First-principles data

PBEsol gives ZnMg₂S₂Se (No. 36) an E_form of -1.15 eV/atom.
HSE06 gives Ti₅C₂N₃ (No. 71) ((001) biaxial strain, ε = +1.5%) a density of states within about 0.2 eV of the Fermi energy of 0.277 states/eV per atom, an elastic strain energy of 8.595 meV per atom and an average in-plane stress (σ_xx + σ_yy)/2 (tensile > 0) of 9.416 GPa.
SevenNet-l3i5 (machine-learned potential) gives AlAsO₄ (No. 20) a volume per atom of 16.3 Å^3/atom. Experimentally, AlAsO4 (P3121) has a volume of 13.63 Å³/atom (293 K, diffraction).
r2SCANh gives Zn₃Be₃S₄Te₂ (No. 156) a calculated lowest direct band-gap energy E_dir of 2.425 eV.
vdW-DF2 predicts that SbOBr (No. 129) has an electron effective mass of 0.34 m_e.
PET-OMat-S (machine-learned potential) gives PdRh₂Cu₄Cr (No. 115) a wavenumber of the lowest-lying optical phonon at the Brillouin zone centre (negative if imaginary) of 94.13 cm^-1.
PET-OMat-S (machine-learned potential) gives PdSnS (Pca21) a wavenumber of the lowest-lying optical phonon at the Brillouin zone centre (negative if imaginary) of 40.14 cm^-1.
HSE06 predicts that Zr₅Sc (No. 8) has an E_form of -0.02 eV/atom.
MACE-MPA-0 (machine-learned potential) predicts that Cr₂WV₂ (No. 166) has a volume per atom of 13.3 Å^3/atom.
PBE+U gives Fe₃Na₅K₄F₁₈ (No. 164) a lattice constant a of 5.912 Å and a length of lattice vector c of 15.33 Å.
PET-OMat-S+D3(BJ) (machine-learned potential) gives Zn₄HgMgTe₆ (No. 156) an elastic constant C44 of 13.96 GPa, a Poisson's ratio from the Hill-averaged bulk and shear moduli of 0.328, a v_L (polycrystal) of 3.390 km/s, an aggregate shear-wave velocity V_S of 1.716 km/s and a θ_D from the mean sound velocity of 184.1 K.
r2SCAN predicts that Pd₇Mo (No. 139) ((100) biaxial strain, ε = -1.5%) has a calculated bandgap of 0.00 eV.
PBEsol gives Li₄Rb₃KTe₄ (No. 107) a volume per atom of 30.8 Å^3/atom.
HSE06@PBE gives a two-dimensional crystal of As₂Se₃ a calculated bandgap of 1.14 eV.
PET-MAD-S 1.6 (machine-learned potential) predicts that Ga₂Ir₃Ta (No. 123) (pressurized to 5 GPa) has an incompressibility of 244 GPa.
HSE06 predicts that IrFe₂Rh₆Ti₃ (No. 12) (remark: doubtful: the cell isn't fully relaxed) has a calculated bandgap of 0.00 eV.
rev-vdW-DF2 gives ZnGa2HfO6 (P-6m2) a density of states within about 0.2 eV of the Fermi energy of 0.111 states/eV per atom.
N12-SX gives Ga₂In₂SSe₃ (No. 6) ((001)-plane biaxial strain: -3.6%, cell clamped out of plane) a calculated lowest direct band-gap energy E_dir of 2.243 eV.
PET-OMAD-S (machine-learned potential) gives CuZnTi (No. 191) an E_form of -0.18 eV/atom.
HSE06 predicts that Sr2Pb3O8 (C2/m) has a mean bond length between the Pb site and its 6 nearest neighbours of 2.186 Å.
PET-OMAD-S+D3(BJ) (machine-learned potential) gives Al₂In₃B₃P₈ (No. 16) ((010) biaxial strain, ε = +1%) a volume per atom of 18.0 Å^3/atom.
r2SCAN+D3(BJ) gives VMoHfS₆ (No. 149) (remark: doubtful) a density of states within about 0.2 eV of the Fermi energy of 0.515 states/eV per atom.
SevenNet-0 (machine-learned potential) gives Cu2CdSiS2Te2 (C2) a polycrystalline shear modulus in the Voigt-Reuss-Hill approximation of 16.17 GPa, an isotropic Young's modulus in the Voigt–Reuss–Hill (VRH) scheme of 44.12 GPa, a Poisson's ratio from the Hill-averaged bulk and shear moduli of 0.364, a v_L (polycrystal) of 3.844 km/s, an aggregate shear-wave velocity V_S of 1.775 km/s and a θ_D from the mean sound velocity of 207.1 K.
r2SCAN gives Y₈ON (No. 5) ((010) biaxial strain, ε = +1.5%) a volume per atom of 29.9 Å^3/atom.